[HSE06 hybrid DFT] beryllium silicon nitride (BeSiN₂) [Pmc2₁]: calculated band gap Eg = 6.41 eV
[vdW-DF3-opt2] palladium platinum telluride PdPtTe₃ [R-3m]: calculated band gap Eg = 0.00 eV
[HSE06 hybrid DFT] mercury(II) bromide iodide (HgIBr) [P2₁3]: calculated band gap Eg = 3.12 eV [experimental value: HgIBr (alloy, Cmc21): band gap = 2.7 eV (approximate absorption edge from UV-vis diffuse reflectance)]
[HSE06 hybrid DFT] Ca2LuTaO6 [P21/c]: calculated band gap Eg = 5.68 eV
[r2SCAN+rVV10] Cs3RbTe4 [Pmc21]: calculated band gap Eg = 1.28 eV
[an optimally tuned hybrid with spin-orbit coupling] Rb3YO3 [C2/m]: calculated band gap Eg = 4.73 eV
[HSE06 hybrid DFT] germanium ditelluride (GeTe₂) [Ibam]: calculated band gap Eg = 0.00 eV [experimental value: GeTe2 (amorphous): optical gap = 0.85 eV (film, as-deposited, 100 nm thick, Tauc plot)]
[HSE06 hybrid DFT] LaBr2Cl [P21/m]: calculated band gap Eg = 4.82 eV
[r2SCAN meta-GGA] TiNiGa [P-62m]: calculated band gap Eg = 0.00 eV
[HSE06 hybrid DFT] Rb2SeBr6 [Fm-3m]: calculated band gap Eg = 2.28 eV
[HSE06 hybrid DFT] cesium copper niobium selenide Cs₂CuNbSe₄ [Fddd]: calculated band gap Eg = 2.54 eV
[r2SCAN meta-GGA] spinel Ni₂ZnO₄: calculated band gap Eg = 0.00 eV
[DFT (PBEsol)] La3S4 [I-43d]: calculated band gap Eg = 0.00 eV
[r2SCANh] BaSrS2 [R-3m]: calculated band gap Eg = 3.25 eV
[r2SCAN+rVV10] potassium cadmium arsenide KCdAs [P6₃/mmc]: calculated band gap Eg = 0.25 eV
[DFT (PBE)] ordered Cs₀.₅Rb₀.₅Cl [Fm-3m]: calculated band gap Eg = 4.85 eV
[HSE06 hybrid DFT] gadolinium lutetium oxide GdLuO₃ [Cm]: calculated band gap Eg = 5.26 eV
[HSE06 hybrid DFT] PbCs₂BrF₅ [Cm]: calculated band gap Eg = 3.95 eV
[r2SCAN meta-GGA] Sc-V-Re compound ScVRe [Imma]: calculated band gap Eg = 0.00 eV
[HSE06 hybrid DFT] Li₂KPS₄ [I-42m]: calculated band gap Eg = 3.58 eV
[HSE06 hybrid DFT] cubic rubidium germanium iodide: calculated band gap Eg = 0.63 eV
[r2SCAN meta-GGA] LiNiAl [Fdd2]: calculated band gap Eg = 0.00 eV
[HSEsol] lithium lutetium oxide Li₃LuO₃ [P2₁/c]: calculated band gap Eg = 6.50 eV
[r2SCAN meta-GGA] Sc2Mn3Rh [R-3m]: calculated band gap Eg = 0.00 eV